DFT results

We ran r²SCAN on AgZn2InSe4 (Cm) and found that its mean atomic volume is 25 A^3/atom.

We ran GGA-PBEsol on PbTi2SnS6 (P4/mmm) and found that its mean atomic volume is 21 A^3/atom.

We ran PBEsol+U on LaYV2O6 (P4/mmm) (remark: not the ground state; doubtful) and found that its magnetization M is 0.2 μB/atom.

When CaFeSi2O6 hedenbergite (under biaxial strain of +1% in the (100) plane) is calculated with GGA-PBEsol, the mean atomic volume is 11 A^3/atom. Experiment gives unstrained CaFeSi2O6 (C2/c) a volume of 11.27 Å³/atom (diffraction).

When a free-standing 2D crystal of TiSnSSe3 (uniaxial strain ε_xx = -2%, x ∥ shortest lattice vector) is calculated with PET-OMAD-S (machine-learned potential), the wavenumber of the lowest-lying optical phonon at the Brillouin zone centre (negative if imaginary) is 50.92 cm⁻¹.

When ordered CdS0.5Se0.5 (P3m1) is calculated with PBE+D4 (remark: without LO-TO splitting), the highest Γ-point phonon frequency is 262 cm⁻¹.

When cubic antiperovskite Ca3PbO (P = 2 GPa) is calculated with GGA-PBE, the wavenumber of the lowest-lying optical phonon at the Brillouin zone centre (negative if imaginary) is 98.02 cm⁻¹.

When calcium fluoride (Fm-3m) (under biaxial strain of -1.2% in the (001) plane) is calculated with rev-vdW-DF2, the mean atomic volume is 13 A^3/atom. When unstrained CaF2 (Fm-3m) is measured, the volume is 13.58 Å³/atom (diffraction).